Calculated properties

We ran r²SCAN on WRu4NiAl2 (R-3m) (+2.4% biaxial strain in the (10-10) plane, other dimensions held) and found that its DOS within ~0.2 eV of E_F is 0.687 states/eV per atom and its mean biaxial stress (tension positive) is 12.70 GPa. When Cd2Pb3SnS6 (P3m1) is calculated with r2SCANh, the computed band gap E_g is 1.00 eV. When trigonal Fe5Sn (P-3m1, #164) is calculated with GGA-PBEsol, the lattice parameter along the a axis is 4.086 angstrom, the c is 5.149 angstrom, the mass density is 8.877 g cm⁻³, the mean nearest-neighbor separation is 2.423 angstrom, the d_min(Fe–first shell) is 2.364 angstrom and the longest Fe bond length in the first coordination shell is 2.918 angstrom. When magnesium metagermanate ilmenite (-0.5% uniaxial strain parallel to [0001]) is calculated with PET-OMAD-S (machine-learned potential), the volume is 9.8 Å³/atom. In experiments on unstrained MgGeO3 (R-3), the volume is 9.67 Å³/atom (diffraction). When trigonal Ti2N2O (P-3m1, #164) is calculated with GGA-PBEsol, the volume is 9.8 Å³/atom. We ran GGA-PBEsol on tetragonal La2Sb (I4/mmm, #139) (+2.4% isotropic strain within the (001) plane) and found that its DOS within ~0.2 eV of E_F is 1.425 states/eV per atom, its strain energy per atom is 10.65 meV per atom and its mean biaxial stress (tension positive) is 2.199 GPa. We ran MS-B86bl on tetragonal Pb3CdSe4 (P4/mmm, #123) (-1.5% uniaxial strain parallel to [110]) and found that its DOS within ~0.2 eV of E_F is 0.018 states/eV per atom. We ran optB86b-vdW on monoclinic TaNb3Co2Si4 (C2, #5) and found that its computed band gap E_g is 0.00 eV. When trigonal Cr2MoSe4Te2 (P3m1, #156) is calculated with r²SCAN (remark: not the ground state; doubtful: it includes the strain energy of another functional's geometry), the E_form is -0.31 eV per atom. When rhombohedral Ca2BiSbO6 (R-3, #148) is calculated with MACE-MPA-0 (machine-learned potential) (remark: without LO-TO splitting), the ω_max(Γ) is 656 cm^-1. We ran vdW-DF-cx on orthorhombic Ti2W2Co2NiPt (Cmmm, #65) and found that its DOS within ~0.2 eV of E_F is 0.956 states/eV per atom. When orthorhombic strontium hafnate (Cmcm, #63) (+2% uniaxial strain parallel to [100]) is calculated with GLLB-SC, the computed band gap E_g is 7.65 eV. In experiments on unstrained SrHfO3 (cubic perovskite, Pm-3m), the band gap is 6.1 eV.